Calculated properties

W3VS8 (space group P-6m2, No. 187), (0001)-plane biaxial strain: -1.5% | PBE+D3(BJ) | ε_⊥ (normal to the (0001) plane): 0.497 %
GeInSb3S7 (space group P3m1, No. 156) | rVV10 | calculated minimum direct band gap: 0.553 eV
zinc-blende NbN (space group F-43m) | GGA-PBEsol | average volume per atom: 13.1 Å³/atom [experiment: NbN (Fm-3m): volume 10.52 Å³/atom (diffraction)]
ScSbSe2Te (space group R3m) | PET-MAD-S 1.6+D3(BJ) (machine-learned potential) | shear modulus (VRH average): 25.93 GPa | VRH-averaged elastic modulus E: 63.92 GPa | C11: 87.62 GPa | C12: 21.61 GPa | C13: 21.99 GPa | C33: 58.15 GPa
Mo2Ir (space group Fm-3m, No. 225) | GGA-PBE | density: 11.66 g/cm³ | average nearest-neighbor distance ⟨d_NN⟩: 2.609 Å | lattice parameter a: 6.026 Å | ⟨d⟩ from the Ir site to its 8 NNs: 2.609 Å
RuCoSi4 (space group R-3m, No. 166) | PET-OMat-S (machine-learned potential) | C44: 67.81 GPa | Poisson's ratio ν_H in the Hill approximation: 0.371 | longitudinal wave velocity of the polycrystalline aggregate: 6.379 km/s | transverse elastic wave velocity in the polycrystal: 2.888 km/s | Debye temperature Θ_D from the average sound velocity: 401.7 K
titania (anatase), -1.5% strain applied along the [001] axis | GFN1-xTB (tight binding) | strain energy: 0.524 meV/atom | axial stress under uniaxial loading (tensile positive): -1.111 GPa
CdZnTe2 (space group P-4m2, No. 115) | GGA-PBEsol | calculated bandgap: 0.86 eV
Hf4WC5 (space group R-3m, No. 166) | revTPSS | calculated bandgap: 0.00 eV
orthorhombic germanium monoselenide | LDA | average volume per atom: 21.2 Å³/atom [experiment: volume 22.57 Å³/atom (diffraction)]
InGaAs2 (space group P3m1, No. 156) | PBE0 | calculated minimum direct band gap: 1.052 eV [experiment: Ga0.5In0.5As (alloy, F-43m): band gap 0.72 eV (polycrystal, 300 K, direct, n = 5e16 to 2.5e18 cm-3, photoconductivity)]
rock-salt rubidium chloride (space group Fm-3m, No. 225), pressure: 4.5 GPa | r²SCAN | calculated bandgap: 6.17 eV [experiment: RbCl (NaCl structure, Fm-3m) at ambient pressure: band gap 8.35 eV]
Hf3Zr2N5 (space group R-3m, No. 166), -3% strain applied along the [010] axis | GGA-PBE | average volume per atom: 11.7 Å³/atom
calcium titanium silicate (space group C2/c, No. 15), (100)-plane biaxial strain: +3% | SevenNet-0 (machine-learned potential) | average volume per atom: 12.4 Å³/atom [experiment: unstrained CaTiSiO5 (C2/c): volume 11.43 Å³/atom (diffraction)]
La3AgAu2O6 (space group C2/m, No. 12) | GGA-PBEsol | formation energy: -2.24 eV/atom
Cu2GaAlO4 (space group P-3m1) | GGA-PBEsol | C33: 538.8 GPa | C44: 33.49 GPa
L21 YbAu2In | GGA-PBEsol (remark: doubtful) | electronic density of states near the Fermi level (within about 0.2 eV): 0.370 states/eV per atom | average v_F: 10.05 10⁵ m/s
bct Sn (space group I4/mmm) | GFN1-xTB (tight binding) | average volume per atom: 19.8 Å³/atom [experiment: volume 29.51 Å³/atom (diffraction)]
high tridymite (silicon dioxide), pressure: 2 GPa | GLLB-SC (remark: doubtful) | directionally averaged hole effective mass (harmonic mean): 1.716 mₑ
cesium tin(IV) bromide (space group Fm-3m, No. 225), cell parameters taken from Cs2SnI6 | r²SCAN+SOC | Poisson's ratio ν_H in the Hill approximation: 0.170 | longitudinal wave velocity of the polycrystalline aggregate: 0.874 km/s | transverse elastic wave velocity in the polycrystal: 0.551 km/s | Debye temperature Θ_D from the average sound velocity: 50.31 K
4H-SnS2 (space group P63mc) | PBE+D3(BJ) | formation energy: -0.53 eV/atom [experiment: SnS2 (P-3m1): formation enthalpy -153.6 kJ/mol (298 K)]
ZrSi7C5Ge3 (space group Pm) | PET-OMat-S (machine-learned potential) | shear modulus (VRH average): 80.74 GPa | VRH-averaged elastic modulus E: 199.3 GPa
MgCdZn3O5 (space group R3m, No. 160), (10-10)-plane biaxial strain: -3% | SevenNet-l3i5+D3(BJ) (machine-learned potential) | strain energy: 12.26 meV/atom | ⟨σ_∥⟩ (tension positive): -5.008 GPa
Hf3VB4 (space group Pm, No. 6) | PET-OMat-S (machine-learned potential) | average volume per atom: 12.0 Å³/atom